Calculated properties

## orthorhombic BaLaGaO4 (#19)
HSE06 results
electronic contribution to the dielectric constant: 3.83
refractive index (RI): 1.96
linear birefringence: 0.023
normal-incidence reflectivity from ε_∞: 0.105
electronic contribution to the polarizability: 12.5 Å³ per formula unit

## trigonal Na14Cd2O9 (#147)
r2SCAN results
electronic contribution to the dielectric constant: 3.13
ionic dielectric constant ε_ion: 4.17
refractive index (RI): 1.77
linear birefringence: 0.002
normal-incidence reflectivity from ε_∞: 0.077
electronic contribution to the polarizability: 36.4 Å³ per formula unit

## cubic CsPbF3 (#221)
HSE06 results
electronic contribution to the dielectric constant: 2.72
refractive index (RI): 1.65
linear birefringence: 0.000
normal-incidence reflectivity from ε_∞: 0.060
electronic contribution to the polarizability: 9.82 Å³ per formula unit
measured: refractive index 1.599 (powder, at 589 nm, grain immersion)

## BaMn(SO4)2 (R-3)
r²SCAN+U and HSE06 results
electronic contribution to the dielectric constant: 2.72
ionic dielectric constant ε_ion: 5.49
refractive index (RI): 1.65
linear birefringence: 0.023
normal-incidence reflectivity from ε_∞: 0.060
electronic contribution to the polarizability: 13.7 Å³ per formula unit

## orthorhombic ZnInAlF6 (#74)
r2SCAN results
remark: has imaginary modes
electronic contribution to the dielectric constant: 2.62
refractive index (RI): 1.62
linear birefringence: 0.049
normal-incidence reflectivity from ε_∞: 0.056
electronic contribution to the polarizability: 10.6 Å³ per formula unit
ω_LO,max: 688 cm^-1

## Ca2LaTaN4 (Pmn21)
r2SCAN results
electronic contribution to the dielectric constant: 5.38
ionic dielectric constant ε_ion: 7.67
refractive index (RI): 2.32
linear birefringence: 0.126
normal-incidence reflectivity from ε_∞: 0.158
electronic contribution to the polarizability: 19.9 Å³ per formula unit

## ScTaSi2O8 (I-4m2)
r2SCAN results
electronic contribution to the dielectric constant: 4.05
ionic dielectric constant ε_ion: 9.11
refractive index (RI): 2.01
linear birefringence: 0.061
normal-incidence reflectivity from ε_∞: 0.113
electronic contribution to the polarizability: 14.9 Å³ per formula unit

## Sr2MnSbO6 (I4/m)
r²SCAN+U and HSE06 results
electronic contribution to the dielectric constant: 4.28
ionic dielectric constant ε_ion: 12.7
refractive index (RI): 2.07
linear birefringence: 0.075
normal-incidence reflectivity from ε_∞: 0.121
electronic contribution to the polarizability: 15.6 Å³ per formula unit

## monoclinic Hf(SeO3)2 (#14)
r2SCAN results
electronic contribution to the dielectric constant: 3.40
ionic dielectric constant ε_ion: 8.79
refractive index (RI): 1.84
linear birefringence: 0.154
normal-incidence reflectivity from ε_∞: 0.088
electronic contribution to the polarizability: 15.0 Å³ per formula unit

## NaMnZr2F11 (C2/m)
r²SCAN+U and HSE06 results
remark: has imaginary modes
electronic contribution to the dielectric constant: 2.11
refractive index (RI): 1.45
linear birefringence: 0.014
normal-incidence reflectivity from ε_∞: 0.034
electronic contribution to the polarizability: 14.3 Å³ per formula unit
ω_LO,max: 671 cm^-1

## tetragonal Ba4SbAsO (#107)
r²SCAN and r²SCAN+rVV10 results
electronic contribution to the dielectric constant: 7.72
ionic dielectric constant ε_ion: 18.1
refractive index (RI): 2.78
linear birefringence: 0.051
normal-incidence reflectivity from ε_∞: 0.221
electronic contribution to the polarizability: 39.8 Å³ per formula unit

## orthorhombic Mg2PdO4 (#74)
HSE06 results
electronic contribution to the dielectric constant: 4.58
refractive index (RI): 2.14
linear birefringence: 0.512
normal-incidence reflectivity from ε_∞: 0.132
electronic contribution to the polarizability: 9.91 Å³ per formula unit

## tetragonal K2NaNiF6 (#139)
r²SCAN+U and HSE06 results
electronic contribution to the dielectric constant: 2.18
ionic dielectric constant ε_ion: 3.99
refractive index (RI): 1.48
linear birefringence: 0.026
normal-incidence reflectivity from ε_∞: 0.037
electronic contribution to the polarizability: 9.15 Å³ per formula unit

## triclinic Sr2MoO5 (#1)
HSE06 results
electronic contribution to the dielectric constant: 3.26
refractive index (RI): 1.81
linear birefringence: 0.067
normal-incidence reflectivity from ε_∞: 0.083
electronic contribution to the polarizability: 13.5 Å³ per formula unit

## cubic Ba2CoTeO6 (#225)
r²SCAN+U and HSE06 results
electronic contribution to the dielectric constant: 4.06
ionic dielectric constant ε_ion: 11.8
refractive index (RI): 2.01
linear birefringence: 0.000
normal-incidence reflectivity from ε_∞: 0.113
electronic contribution to the polarizability: 16.3 Å³ per formula unit

## monoclinic Nd(HF)(BF4)2F (#11)
r2SCAN results
electronic contribution to the dielectric constant: 1.99
ionic dielectric constant ε_ion: 3.46
refractive index (RI): 1.41
linear birefringence: 0.008
normal-incidence reflectivity from ε_∞: 0.029
electronic contribution to the polarizability: 10.0 Å³ per formula unit